Simulation summary

When CaPdPb(11-21) [P-62m] is calculated with RPBE, the hydrogen adsorption energy calculated with the RPBE functional is -0.20 eV.
We ran DFT (r2SCAN) on Ho<sub>5</sub>Ir<sub>3</sub> [P6<sub>3</sub>/mcm] (remark: 4f moments left out) and found that its net spin moment is 0.00 μB per atom.
We ran DFT (r2SCAN) on Fe<sub>5</sub>Ir [Cmmm] and found that its calculated density is 10.53 g/cm^3, its ΔE vs. competing phases is 7 meV/atom and its density of states at the Fermi level is 0.55 per eV per atom.
When LaNi<sub>2</sub>Al<sub>3</sub> [Cmcm] is calculated with DFT (r2SCAN), the net spin moment is 0.00 μB per atom.
When the Co<sub>Ti</sub> defect in TiV<sub>2</sub>O<sub>7</sub> [Pa-3] is calculated with the study of a defect (r²SCAN, along one configuration coordinate), the FWHM of the defect emission band at 300 K is 0.54 eV and the defect Huang-Rhys factor S is 3.7.
When a (100) slab of cubic sodium tungsten bronze (NaWO<sub>3</sub>) is calculated with DFT (r2SCAN), the surface energy per unit area is 1.21 J/m².
When the (121) surface of Ir4Al [I4/m] is calculated with DFT (r2SCAN), the E<sub>vac</sub> − E<sub>F</sub> is 5.21 eV.
When Gd<sub>3</sub>GaO [Pm-3m] is calculated with r²SCAN+rVV10, the V/N is 21.2 A^3/atom.
We ran hybrid DFT (HSE06) on Ca<sub>2</sub>Hf<sub>7</sub>O<sub>16</sub> [R-3] and found that its calculated bandgap is 6.00 eV.
When Pb<sub>4</sub>SnTeS<sub>4</sub>(0001) [R3m] is calculated with r²SCAN+rVV10, the surface energy per unit area is 0.40 J/m².
When Sc<sub>3</sub>AlSi<sub>2</sub> [Immm] is calculated with DFT (r2SCAN), the average energy of a set of vacancies is 1.73 eV.
We ran DFT (r2SCAN) on Pd5AuTe [#123] and found that its bulk modulus K is 149 GPa.
When Hf<sub>5</sub>N<sub>2</sub>(112) [C2/c] is calculated with DFT (r2SCAN), the surface energy per unit area is 2.06 J/m².
We ran HSE06 with spin-orbit coupling where it matters, at 300 K on HgCd<sub>2</sub>S<sub>3</sub> [Cc] and found that its m*<sub>DOS</sub>,h (HSE06) is 1.70 mₑ.
When the v<sub>O</sub><sup>×</sup> defect in BiFeO [P2/c] is calculated with r²SCAN+rVV10, the total magnetic moment change ΔM upon vacancy formation is 0.42 μB.
We ran DFT (r2SCAN) on MnNi<sub>4</sub>Al<sub>3</sub> [R-3m] and found that its calculated density is 6.49 g/cm^3, its ΔE vs. competing phases is 10 meV/atom, its cohesive energy E<sub>c</sub> is 4.66 eV per atom and its density of states at the Fermi level is 0.55 per eV per atom.
We ran HSEsol on MgV<sub>2</sub>O<sub>6</sub> [C2/m] and found that its V/N is 12.8 A^3/atom. In the lab, MgV2O6 (C2/m) shows a volume of 11.28 Å³/atom (diffraction).
We ran r²SCAN+rVV10 on CdZn<sub>2</sub>Te<sub>2</sub>S [Cmc2<sub>1</sub>] and found that its formation energy is -0.63 eV per atom.
We ran the study of a defect (r²SCAN, against HSE06's band edges) on a vanadium dopant on a Sn site in ordered Sn<sub>0.75</sub>Ge<sub>0.25</sub>O<sub>2</sub> [Immm] and found that its defect formation energy for a midgap Fermi level, minimized over the allowed atomic chemical potentials is 0.02 eV and its ΔH<sub>f</sub> of the defect at E<sub>F</sub> = E<sub>VBM</sub> + E<sub>g</sub>/2 on its energetically preferred site, in its most favorable growth limit is -0.08 eV.
When Zr8SnGe7O32 [I-4] is calculated with hybrid DFT (HSE06), the net spin moment is 0.00 μB per atom.
We ran DFT (r2SCAN) on Ag3SbS4 [Pmn21] and found that its modulus of elasticity in shear is 12 GPa and its modulus of elasticity in tension is 33 GPa.
When orthorhombic DyFeO<sub>3</sub>(100) is calculated with r²SCAN+U, the H adsorption energy at an anion site is -0.87 eV.
We ran DFT (r2SCAN) on the (021) surface of Y2ThIr [Pnma] and found that its surface energy per unit area is 1.14 J/m².
We ran DFT (r2SCAN) on Pd<sub>2</sub>CdAl [P4/mmm] and found that its net spin moment is 0.00 μB per atom.